DFT results

* monoclinic LiAlTe2O8 in C2/m: PBEsol volume 12.6 Å³/atom
* tetragonal Ca4AsSeSCl in I-4m2, -1% axial strain in the [100] direction: PET-MAD-S 1.6 (machine-learned potential) volume 25.1 Å³/atom
* cubic NaCaCdBi in F-43m: HSE06 volume 28.8 Å³/atom
* trigonal CsPbTlCl6 in P312: MACE-MPA-0 (machine-learned potential) volume 41.2 Å³/atom
* orthorhombic YZnPtGe2 in F222: PET-OMat-S (machine-learned potential) volume 18.4 Å³/atom
* In2NP in R3m: r2SCAN-L volume 20.5 Å³/atom
* hexagonal Zr4GaN2S in P-6m2: vdW-DF3-opt1 volume 15.3 Å³/atom
* trigonal LiCaZnF6 in P312: PET-MAD-S 1.6 (machine-learned potential) volume 12.2 Å³/atom
* rhombohedral GaBP2 in R3m: optPBE-vdW volume 16.3 Å³/atom
* rhombohedral GaInS2 in R3m: PET-OMat-S (machine-learned potential) volume 22.2 Å³/atom
* rhombohedral Sr2Cu3Sn in R-3m: vdW-DF2 volume 24.3 Å³/atom
* tetragonal MgPt6Al in P4/mmm: LDA volume 14.5 Å³/atom
* rhombohedral AuAlS2 in R-3m: AM05 volume 19.3 Å³/atom
* tetragonal Hf2GaBi3 in P-4m2, biaxially strained by -4.5% in the (001) plane: HSE06 volume 22.4 Å³/atom
* tetragonal Cs2ZnMgI2Br4 in I4/mmm: PBEsol volume 32.6 Å³/atom
* tetragonal Cs4KCuO2Se in P4/mmm: MACE-MPA-0+D3(BJ) (machine-learned potential) volume 33.9 Å³/atom
* Sn4AsI5 in C2/m: r2SCAN volume 38.0 Å³/atom
* wurtzite gallium phosphide in P63mc: r2SCAN+D3(BJ)-ATM volume 20.0 Å³/atom [experiment: GaP (F-43m): volume = 20.24 Å³/atom (diffraction)]
* orthorhombic RhPtZnCd in Pmmm: PBEsol volume 15.0 Å³/atom
* rhombohedral Al5PSb4 in R3m, pressurized to 3 GPa: PBEsol volume 26.2 Å³/atom
* trigonal LaZrBiO6 in P312: LDA volume 14.7 Å³/atom
* tetragonal Na4GaI5 in I4/m: PBEsol volume 33.1 Å³/atom
* monoclinic Hf3ZrO8 in C2/m: PET-OMAD-S+D3(BJ) (machine-learned potential) volume 12.3 Å³/atom
* Ge2BiGaTe5 in Cm: rev-vdW-DF2 volume 32.4 Å³/atom
* cubic ScPtNiSn in F-43m: r2SCAN volume 16.5 Å³/atom
* tetragonal CaMgLi in I4mm: PBEsol volume 26.7 Å³/atom
* B1 niobium carbide: r2SCAN volume 11.3 Å³/atom [experiment: volume = 11.16 Å³/atom (diffraction)]
* tetragonal TiNiPd2 in P4/mmm, pressurized to 9 GPa: PET-OMat-S (machine-learned potential) volume 13.4 Å³/atom
* monoclinic Sr2SiF8 in C2/m: SevenNet-0 (machine-learned potential) volume 14.8 Å³/atom
* GaB5P6 in P31m: PET-MAD-S 1.6 (machine-learned potential) volume 12.9 Å³/atom
* monoclinic antimony sulfobromide in C2/m, pressurized to 8 GPa: vdW-DF2 volume 24.8 Å³/atom [experiment: SbSBr (Pnma) at ambient pressure: volume = 26.01 Å³/atom (diffraction)]
* hexagonal strontium zirconate in P63/mmc: PBEsol volume 14.6 Å³/atom [experiment: SrZrO3 (Pnma): volume = 13.79 Å³/atom (diffraction)]